Simulation summary

According to revPBE+D3, niobium fluoride (NbF5) (C2/m, no. 12) has a volume of 15.9 Å³/atom. Measurements on NbF5 (C2/m) find a volume of 14.72 Å³/atom (diffraction).